First-principles data

## initially bare monoclinic HfO2(-111), after replacing 3.1 O per nm² by 2 F each, 1.31 nm² cell
r²SCAN+rVV10 results
mean Bader charge of added F bonded to 2 Hf: -0.77 e
d(F-Hf), mean for added F bonded to 2 Hf: 2.174 Å

## gaseous ScEtCl2⁻, doublet, rearranged, anion of: dichloro(ethyl)scandium
ωB97X-D3(BJ) results
ZPE correction: 1.745 eV

## near-interface oxygen vacancy in a-HfO₂/a-InGa₃Zn₂O₈, 0.9 Å into the amorphous HfO2 from interface 2, at a site bonded to 2 Hf + 1 Zn
HSE06 results
remark: one site in one model; not converged with the cell's size; a lower structure may be missing; this method missed its lab check
spacing of the (q/q−1) and (q+1/q) charge transition levels, U_eff = ε(q/q−1) − ε(q+1/q), at q = +1: -0.83 eV

## electron-impact ion-pair formation from gas-phase Al(CF₃)₂ yielding Al(CF₃)⁺ and CF₃⁻
r²SCAN-D4//ωB97X-D3(BJ) results
remark: not checked against measurements
thermochemical onset at 0 K: 8.65 eV

## the third transition state in the aqueous cleavage of the Si-H bond of SiH(SiH3)2-H (a cluster model of silicon) by OH⁻ with N(CH3)4⁺, 3 further explicit waters, etchant at 1 mol/L, its parts already together, associative path; at this point: H transfer
B3LYP-D4/C-PCM results
length of the Si–H bond to the leaving group: 3.453 Å
magnitude of the imaginary wavenumber: 713 cm^-1

## rutile-phase TiO₂ containing 2 Al and 2 Ta in place of Ti atoms per 8 formula units, lowest arrangement found, stress-free, space group Imma, the ideal rutile cell's axes a ≤ b
LDA results
remark: the same calculation in r2SCAN+rVV10 missed its lab check; undoped rutile TiO2 comes out much too soft
a-axis soft-mode frequency: 110 cm^-1
polar soft-mode frequency ωSM along b: 110 cm^-1
soft phonon frequency for polarization along c: 125 cm^-1
soft-mode dielectric strength normalised to the sum over all polar phonons (E ∥ a): 0.48
soft-mode dielectric strength normalised to the sum over all polar phonons (E ∥ b): 0.48
soft-mode fraction of the ionic dielectric constant along c: 0.53

## Si in place of one Ti atom 1.8 Å below the Si-terminated C54-TiSi2(111) surface, axes a < b < c, Si relaxes off the site
RPBE on rescaled rev-vdW-DF2 geometries results
remark: the same calculation in rev-vdW-DF2 missed its lab check on pure metals; the clean surface is partly reconstructed
E_f(Si_Ti) with respect to solid Si and Ti: 3.50 eV
segregation energy E_seg with respect to the same type of site at a depth of 4.7 Å (negative if this site is favoured): -0.46 eV

## monoclinic ZrO2 in P21/c, N on O's site next to Si on Zr's site, charge +3, on the O site with 3 Zr at 2.05 to 2.16 Å, atom: N with 2 O at 1.41 to 1.45 Å, 1 Si at 1.82 Å and 1 Zr at 2.57 Å, part of the defect
PBEsol ΔSCF on r²SCAN geometries results
remark: such values missed their lab check
N 1s core-level binding energy shift relative to substitutional N on the O site in charge state -1: 6.36 eV

## gas-phase ion-pair formation e⁻ + ZnCl(NMe2) → ZnCl⁻ + NMe2⁺ + e⁻
B2GP-PLYP-D3(BJ)//ωB97X-D3(BJ) results
remark: not checked against measurements; a ground state's spin is unsure; the ion is taken intact, though it has a lower isomer
thermochemical onset at 0 K: 9.56 eV

## oxygen vacancy near the interface between a HfO₂/SiO₂ stack and Si₀.₇₅Ge₀.₂₅(001) strained to the silicon lattice, 0.3 Å into the Si0.75Ge0.25 from interface 1, the upper (001) face of Si0.75Ge0.25 against SiO2, total charge 0, reaction: Si-Si + HF → Si-F + H-Si
r²SCAN+rVV10 + transition-state theory with a kT/h prefactor results
remark: one path at one site in one model; not checked against measurements
lg(kf/s⁻¹), ZPE-corrected, at 125 °C: 0.1
lg(kf/s⁻¹), ZPE-corrected, at 400 °C: 5.5
log10 of the reverse-reaction rate per second with zero-point vibrational energy correction, 125 °C: -7.3
log10 of the reverse-reaction rate per second with zero-point vibrational energy correction, 400 °C: 1.2

## amorphous InGaZnO_x (In/Ga/Zn molar ratio 2/1/2), O atom (neighbours Ga at 1.82 Å (which has 4 O), Zn at 1.88 Å (4 O), In at 2.13 Å (6 O)), defect-free, quenched sample 2
LAK ΔSCF on r²SCAN geometries results
remark: not checked against measurements; a learned potential made the glass
O 1s BE shift vs. mean O BE of the defect-free film: 0.34 eV

## gaseous Ru(CO)2(PMe3), name: dicarbonyl(trimethylphosphine)ruthenium
ωB97M-V//ωB97X-D3(BJ) results
Ru 4d AO contribution to the ionized MO (vertical ionization): 80 %
Ru 5s AO contribution to the ionized MO (vertical ionization): 16 %
hole-orbital RMS radius (vertical ionisation): 1.3 Å

## bare W(110), reaction PhNMe2 → C8H10N* + H* (by C-H scission; PhNMe2 = N,N-dimethylaniline), 1.13 nm² cell
RPBE//r²SCAN+rVV10 results
remark: not checked against measurements
energy change of reaction from isolated reactants to adsorbed products: -1.47 eV

## amorphous Al₂O₃ film on amorphous In₃GaZn₂O₈, In atom (bonded to 3 O at 2.11 to 2.21 Å and 1 Ga at 2.71 Å; 1.6 Å from the defect's centre; 1.0 Å into the amorphous In3GaZn2O8 from the interface) at an O vacancy (charge 0; 0.1 Å into the amorphous In3GaZn2O8 from the interface) in a stack
r²SCAN ΔSCF on HSE06 geometries results
remark: atoms' shifts narrowly missed their lab check; one small model of the interface; not converged with the cell's size
ΔBE(In 3d) vs. the interior mean of defect-free amorphous In₃GaZn₂O₈: 0.20 eV

## orthorhombic PtSi in Pnma
rev-vdW-DF2 in VASP results
ΔHf: -0.65 eV per atom
lab value: formation enthalpy -120 kJ/mol (298.15 K)

## acetylacetone dissociation (Hacac* → acac* + H*) on Co(0001), Hacac: acetylacetone (enol), acac: acetylacetonate
harmonic transition-state theory on RPBE//rev-vdW-DF2 results
remark: the reactant is unbound in this method, so this means little
log10 k_fwd (s⁻¹) at 200 °C: 7.3
log10 k_fwd (s⁻¹) at 300 °C: 8.4
log10 k_fwd (s⁻¹) at 400 °C: 9.2

## gas-phase reaction Mo(iPrCp)2H2 + NH3 → Mo(iPrCp)2H(NH2) + H2
ωB97M-V//PBE0-D3(BJ) results
remark: not checked against measurements
ΔH(298 K) of reaction: 70.3 kJ mol⁻¹
Gibbs free energy change of the reaction at 298 K and 1 bar: 81 kJ mol⁻¹
Gibbs free energy change of the reaction at 500 K and 1 bar: 88 kJ mol⁻¹
Gibbs free energy change of the reaction at 700 K and 1 bar: 93 kJ mol⁻¹

## bixbyite In₂O₃ in Ia-3, S on the O site, net spin 1 μB at charge +1 and 0 μB at charge 0
r²SCAN + one-dimensional multiphonon theory with HSE06 coupling results
remark: one charge is never the lowest (negative U); the host also self-traps holes; from an extrapolated curve; such values missed their lab check badly, and real capture can be far faster
σp(T = 300 K) for direct multiphonon capture of a hole at a defect of charge 0: 1.3e-15 cm²

## amorphous InGaZnO_x (In/Ga/Zn molar ratio 1/3/6), O atom (bonded to 1 Ga and 2 Zn at 1.83 to 2.07 Å), defect-free, quenched sample 4
LAK on r²SCAN geometries results
remark: such values missed their lab check; a learned potential made the glass
¹⁷O quadrupole coupling constant (C_Q): -3.80 MHz

## gas-phase reaction Ge(OEt)4 → Ge(OH)(OEt)3 + C2H4
CCSD(T)//PBE0-D3(BJ) results
remark: not checked against measurements
enthalpy of activation, ΔH‡, at T = 298 K for one step: 258.2 kJ mol⁻¹

## ZrN in Fm-3m, F in an interstitial position, under 1 bar of F2, if no compound forms
PBEsol on rescaled r²SCAN geometries results
remark: not checked against measurements
log₁₀ solubility of F (F/host atomic ratio) at 100 °C: -9.1
log₁₀ solubility of F (F/host atomic ratio) at 400 °C: -7.2
log₁₀ solubility of F (F/host atomic ratio) at 800 °C: -6.3

## AlTiN₂ in I4₁/amd, Mn in an interstitial position, an ordered alloy
r²SCAN results
Bader charge on Mn: -0.17 e
μ(Mn): 1.58 μB
relaxation volume: 20.2 Å³
d_min(Mn-N): 1.84 Å
d_min(Mn-Al): 2.13 Å
d_min(Mn-Ti): 2.28 Å

## Sr single atom + V_S(top) + V_S(bottom), nearest pair, in free-standing 1T-SnS₂ monolayer
r²SCAN+rVV10 results
remark: not checked against measurements; may not be converged; a trap on the path costs more to leave
cross-layer diffusion barrier starting at the landing site: 2.07 eV

## unmodified α-Al₂O₃(0001) surface, reaction Al* + CH3SH(g) → Al(SCH3)* + H* (on O) at a top Al atom (originally bonded to 3 O), 1.37 nm² cell
HSE06-D3(BJ)//r²SCAN+rVV10 results
remark: not checked against measurements
ΔE_uptake of the ligand: -1.66 eV